Computed values

[r2SCAN+rVV10] TlCdAsS3 in C2/m: E_form = -0.47 eV/atom
[DFT-HSE06] CaLu2O4 in Fd-3m: calculated energy gap = 5.44 eV
[r2SCAN+rVV10] TlAsO3 in Pbcm: E_form = -1.24 eV/atom
[DFT-r2SCAN] LaYCu4 in P6/mmm: density = 6.87 g/cm³, decomposition energy (negative if stable) = 7 meV/atom, cohesion energy = 4.15 eV/atom, electronic DOS g(E_F) = 0.55 per eV per atom
[DFT-r2SCAN] BaGa2Si2 in I4/mmm: density = 4.91 g/cm³, decomposition energy (negative if stable) = 132 meV/atom, cohesion energy = 3.67 eV/atom, electronic DOS g(E_F) = 0.32 per eV per atom
[r2SCAN+U] LiFeSnO4 in Imma: net magnetization = 0.00 μB per atom
[DFT-PBE] +1.5%-strained H3CO–Si(O)(O)–Si–H dimer configuration: strain and steric energy = 0.65 eV per dimer, ionization potential (IP) = 4.12 eV
[DFT-r2SCAN] Ca3Ni8Pd in R-3m (remark: the magnetic order is undecided): net magnetization = 0.27 μB per atom
[DFT-PBE] H3CO–Si(O)(O)–NH–Si–OH dimers: strain and steric energy = 0.13 eV per dimer, ionization potential (IP) = 3.73 eV
[DFT-PBE] polycrystalline Cu containing 0.15% In (grain size 33 nm, Σ5(100) twist boundaries): activation energy Q of the metal in the covered grain boundary = 1.04 eV, energy of segregation = -0.752 eV
[PBEsol] InP: InP with 2 N added, and 2 In and 1 P removed, structure 3cb747: energy change from the start = -0.08 eV
[r2SCAN+rVV10] Hf2N2Te in P-3m1: E_form = -1.69 eV/atom
[DFT-r2SCAN] Na2SnO3 in C2/c: calculated energy gap = 3.42 eV; vs lab value: band gap 4.2 eV (powder, diffuse reflectance at room temperature)
[PBEsol] Si: silicon with 1 In and 2 Si added, in charge state +2, structure 2b7039: energy change from the start = -1.42 eV
[DFT-HSE06] Zn2GaSe3I in P1: calculated energy gap = 2.55 eV
[RPBE] SmOs2B2 (111) surface in Fddd: RPBE activation energy for N2 dissociation from the gas phase = 0.37 eV, ΔE‡(N2* dissociation, RPBE) = 1.43 eV, RPBE transition-state energy for N2 dissociation = 0.37 eV, adsorption energy of intact N2 (RPBE) = -1.06 eV, E_ads(dissociated N2, adjacent fragments, RPBE) = -0.90 eV
[DFT-r2SCAN] K2LiCuF4 in P4/mmm: E_form = -2.53 eV/atom
[r2SCAN] 10^17.7 cm⁻³ Al-doped 4H-SiC from growth at 1400 °C and anion share 0.5 (remark: an upper limit): common logarithm of the compensating charge per cubic centimetre = 12
[DFT-r2SCAN] Pt2InSn2 in P63/mmc: E_form = -0.55 eV/atom
[DFT-r2SCAN] Zn3(PO4)2 in P-1: atomic volume = 11.2 Å3/atom; vs lab value: Zn3(PO4)2 (C2/c): volume 12.80 Å³/atom (diffraction)
[DFT-PBE] V3Pt (110) surface in Pm-3m: surface formation energy = 2.33 J m-2
[DFT-PBEsol] ZrNiP in P-6m2: net magnetization = 0.00 μB per atom
[DFT-r2SCAN] Na3H(OH)2 in C2/m: atomic volume = 10.9 Å3/atom
[r2SCAN+rVV10] LaLuSe3 (021) surface in Cmcm: surface formation energy = 0.85 J m-2
[DFT-r2SCAN] TiNb4Si3 in I4/mcm: density = 6.60 g/cm³, decomposition energy (negative if stable) = -41 meV/atom, cohesion energy = 6.35 eV/atom, electronic DOS g(E_F) = 0.26 per eV per atom
[DFT-r2SCAN] LaErAl4 in F-43m: density = 5.44 g/cm³, decomposition energy (negative if stable) = 38 meV/atom, electronic DOS g(E_F) = 0.83 per eV per atom
[DFT-PBE] CrB-type VB (130) surface in Cmcm: E_vac − E_F = 4.63 eV
[DFT-r2SCAN] RhPdCuSn in F-43m: E_form = -0.36 eV/atom
[r2SCAN+rVV10] stolzite (PbWO4): atomic volume = 14.8 Å3/atom; vs lab value: volume 14.81 Å³/atom (290 K, diffraction)
[r2SCAN+rVV10] Mg2PoTe in R-3m: net magnetization = 0.00 μB per atom
[DFT-r2SCAN] LaTc2B2 in Fddd: atomic volume = 15.7 Å3/atom
[DFT-PBEsol] high-temperature tetragonal NbO(PO4): calculated direct band gap = 3.60 eV